SrTiO$_3$ (strontium titanate) in Cm, vanadium at the Ti position, under +0.75% of biaxial strain in the (11-20) plane, 25% V by HSE03 (remark: doubtful) -> calculated largest gap near E$_F$ 2.207 eV; vs observed: undoped SrTiO3 (Pm-3m): band gap 3.2 eV (298 K)
BiSbSTe$_2$ in R3m, two-dimensional crystal, 2 layers by PBE+D3(BJ) (remark: doubtful) -> ionization potential 4.83 eV
CuAu-I ordered In$_{0.5}$Ga$_{0.5}$As in P$\bar{4}$m2, S at the As position, 1 in 16 by PBEsol+D3(BJ) (remark: doubtful: it includes the strain energy of another functional's geometry) -> ΔE$_{sub}$ -0.19 eV
perovskite potassium magnesium fluoride, Cu at the Mg position, 25% Cu by r2SCAN meta-GGA -> net μ$_{spin}$ per cell 1 μB, maximum local spin moment 0.795 μB
Cs$_3$HF$_2$ in Immm by HSE06@PBE -> calculated band gap 4.39 eV
titanium nitride Ti$_3$N$_2$ in R$\bar{3}$c, (0001) face, 7.2 Å film by BLYP -> electronic DOS in a window of about ±0.2 eV centered on the Fermi energy 0.925 states/eV per atom
strontium magnesium selenide SrMgSe$_2$ in P4/mmm, (110) face, 5.9 Å film by DFT (PBEsol) -> γ$_{surf}$ 0.29 J m⁻²
Mg3Al2O6 in R3m, neutral Al vacancy (6-fold site), 44-atom cell by RPBE -> calculated largest gap near E$_F$ 3.362 eV, calculated occupied-unoccupied gap 0.000 eV
Ga3Al2P3As2 in Cm, Mg substituting for Al (next to 2 As and 2 P), 16.7% Mg by r2SCAN meta-GGA -> calculated largest gap near E$_F$ 1.672 eV, calculated occupied-unoccupied gap 0.000 eV
Cd$_2$AsCl in R3m, (11$\bar{2}$0) face, 4.4 Å film by PBE+D3(BJ) (remark: doubtful: it includes the strain energy of another functional's geometry) -> γ$_{surf}$ 0.27 J m⁻²
intermetallic Pt$_3$Pd$_2$ in C2/m by WC -> electronic DOS in a window of about ±0.2 eV centered on the Fermi energy 1.783 states/eV per atom
Ge3N4 in I-43d by PBEsol+D3(BJ) -> calculated largest gap near E$_F$ 1.916 eV, calculated occupied-unoccupied gap 1.916 eV
ordered NbW$_{0.5}$Mo$_{0.5}$ in Pmm2 by DFT (PBE) -> electronic DOS in a window of about ±0.4 eV centered on the Fermi energy 0.675 states/eV per atom
tungsten molybdenum sulfide WMo$_2$S$_6$ in Cm, two-dimensional crystal, 1 layer by CHGNet 0.3.0+D3(BJ) (machine-learned potential) -> cleaving energy 0.47 J m⁻²
W3MoTe8 in P-6m2, As substituting for Te (site 1 of 4), 12.5% As by PBEsol0 (remark: doubtful: the cells may differ in a second way, such as a distortion that only some of them made, so their differences needn't come from the stated change) -> net μ$_{spin}$ per cell 0.125 μB, maximum local spin moment 0.061 μB
ordered Zr$_{0.5}$Ti$_{0.5}$NbN$_2$ in C2/m by DFT (PBE) -> formation energy per atom -1.39 eV per atom
Al$_2$BaB$_2$O$_7$ in R32 by HSE06 hybrid DFT -> calculated band gap 6.40 eV; vs observed: optical gap 6.19 eV
AgReO4 in I41/a, (001) surface, 5.7 Å film by HSE06@PBE -> ionization potential 8.40 eV
V$_2$Ta Laves phase in Fd$\bar{3}$m, Ti at the Ta position, 1 in 8 by DFT (PBEsol) (remark: doubtful) -> electronic DOS in a window of about ±0.4 eV centered on the Fermi energy 1.110 states/eV per atom
Ge$_2$SiN$_4$ in I$\bar{4}$2d, neutral Li interstitial, 28-atom cell, from the pure elements by DFT-LDA (remark: doubtful: it includes the strain energy of another functional's geometry) -> formation energy E$_f$ 2.26 eV
manganese cobalt aluminum silicide MnCoAlSi in F$\bar{4}$3m by DFT (PBEsol) -> V/N 10.9 Å³/atom
Sb$_2$S$_3$ (antimony trisulfide), Sn at the Sb position (3-fold site) in a sheet, 1 in 12 by AM05 (remark: doubtful: it includes the strain energy of another functional's geometry) -> ΔE$_{sub}$ 0.11 eV
hafnium tungsten nitride HfWN$_2$ in P$\bar{6}$m2, (11$\bar{2}$0) face, 4.4 Å film by DFT (PBE) -> mean distance to the closest neighbouring atom 2.103 Å, distance between the top and bottom atomic planes of the slab 2.983 Å, smallest interatomic separation 2.031 Å
pyrite-type PtSb2 in Pa-3, neutral Sb-on-Pt antisite, 24-atom cell by r2SCAN+rVV10 -> electronic DOS in a window of about ±0.4 eV centered on the Fermi energy 0.243 states/eV per atom
ordered In$_{0.6}$Al$_{0.4}$As in R3m, (11$\bar{2}$0) face, 4.2 Å film by r2SCAN meta-GGA -> mean distance to the closest neighbouring atom 2.491 Å, distance between the top and bottom atomic planes of the slab 2.831 Å, smallest interatomic separation 2.384 Å
cubic boron arsenide, (110) face, 20.4 Å film by r2SCAN meta-GGA -> electron affinity (EA) 4.72 eV
SiAl2 in P-3m1, neutral Si vacancy, 27-atom cell, Al-rich by DFT (PBE) -> formation energy E$_f$ 0.02 eV
beta-silicon nitride, (0001) face, 4.4 Å film by DFT-LDA (remark: doubtful: it includes the strain energy of another functional's geometry) -> γ$_{surf}$ 3.27 J m⁻²; vs observed: Si3N4 (phase not stated): mean surface energy 1.8 J/m² (clean powder surface)
ZnCd$_5$Se$_3$Te$_3$ in Cm, neutral Se antisite on the Te site (next to 3 Cd and 1 Zn), 36-atom cell, from the pure elements by DFT (PBEsol) -> formation energy E$_f$ -0.43 eV
SnSb (tin antimonide), slab cut parallel to the (100) plane, about 9 Å thick by DFT-LDA -> work function Φ 4.48 eV
Ba2TaSnO6 in P4/mmm, neutral Ba vacancy (site 2 of 3), 40-atom cell, from the pure elements by DFT (PBE) (remark: doubtful: it includes the strain energy of another functional's geometry) -> formation energy E$_f$ 1.55 eV
InGaAsSb in R3m, (11-20) surface, 8.6 Å film by DFT (PBEsol) -> ionization potential 4.76 eV